Computed values

TiSnSi2O8 [P3], at 4 GPa by DFT-PBEsol => effective mass of electrons 1.75 m_0
monoclinic ScCr₂Ge₂ [P2/c, No. 13] by DFT-PBE => unit-cell parameter a 5.267 Å, lattice parameter b 7.853 Å, unit-cell parameter c 7.619 Å, ∠(a, c) of the conventional cell 90.30 °
β-copper(I) chloride by MACE-MPA-0 (machine-learned potential) => relative energy (rocksalt phase = 0) -178.1 meV/atom
Mg4As2Te [P4/mmm], on the lattice of Mg4As2Se by DFT-PBEsol => mean density of states in a window of roughly ±0.2 eV centred on EF 0.472 states/eV per atom
tetragonal In₃As₂Sb [I-4m2, No. 119] by MACE-MPA-0 (machine-learned potential) (remark: without LO-TO splitting) => ω_max(Γ) 201 1/cm
NaCuSe [P4/nmm], +2.4% uniaxial strain along [110], other dimensions held by DFT-PBEsol (remark: doubtful) => applied uniaxial stress (σ > 0 for tension) 1.557 GPa
B2 AlRu [Pm-3m] by DFT-PBEsol => compression modulus 219 GPa; vs experimental value: bulk modulus 208 GPa
trigonal magnesium orthogermanate [P-3m1, No. 164], uniaxially strained by +1.6% along [11-20] by DFT-PBE => harmonic mean of the directional hole effective masses 4.376 m_0, E_strained − E_unstrained 0.943 meV/atom, applied uniaxial stress (σ > 0 for tension) 1.840 GPa
orthorhombic GeSi₃O₈ [Cmmm, No. 65], +1.6% equibiaxial strain in (001) by DFT-PBE => harmonic mean of the directional hole effective masses 1.341 m_0
cubic barium zinc tungstate [Fm-3m, No. 225], uniaxially strained by +2.4% along [110] by DFT-PBEsol => E_strained − E_unstrained 3.634 meV/atom, applied uniaxial stress (σ > 0 for tension) 3.747 GPa
tetragonal Co₃NiSi₈ [I4/mmm, No. 139] by revTPSS => mean density of states in a window of roughly ±0.4 eV centred on EF 0.253 states/eV per atom
stishovite (silica) [P4₂/mnm, No. 136] by DFT (LDA) => Voigt–Reuss–Hill shear modulus 219.8 GPa, E_VRH 534.4 GPa, c11 450.8 GPa, c12 225.9 GPa, c13 192.3 GPa; vs experimental value: shear modulus 220 GPa (ultrasonic sound velocities), Young's modulus 536.2 GPa (stishovite), C11 453 GPa (stishovite (rutile structure), 298 K), C12 207 GPa (stishovite, Brillouin scattering), C13 203 GPa (stishovite (rutile structure), 298 K)
tetragonal Cu₂CdTiS₄ [I-42m, No. 121], -2.25% equibiaxial strain in (110) by HSEsol => calculated Eg 1.7 eV
monoclinic PdPTe [Cm, No. 8], uniaxially strained by +2% along [100] by MACE-MPA-0 (machine-learned potential) (remark: doubtful: it relaxed to a cell whose proportions differ from the given one's by over 8%) => E_strained − E_unstrained 0.849 meV/atom, applied uniaxial stress (σ > 0 for tension) 0.647 GPa
Hg2Zn2S3Se [P3m1] by HSE06@PBE => calculated Eg 1.2 eV
tetragonal BTO, +2.4% equibiaxial strain in (110) by DFT-PBE (remark: doubtful) => harmonic mean of the directional hole effective masses 1.346 m_0